Simulation summary

According to r2SCAN meta-GGA, Ga2 Ti5 Zn1 (I4/mmm) has an E_form of -0.32 eV/atom.
According to DFT (PBEsol), Ba3 Cd4 Ge2 (C2/m) has an E_form of -0.42 eV/atom.
At the DFT-LDA level, In1 Mg1 (C2/m) (remark: doubtful: it includes the strain energy of another functional's geometry) shows an E_form of -0.11 eV/atom.
At the MACE-MPA-0 (machine-learned potential) level, NiHf (R-3m) shows an E_form of -0.15 eV/atom. Experiment gives NiHf (Cmcm) a formation enthalpy of -0.501 eV per atom (by direct synthesis calorimetry).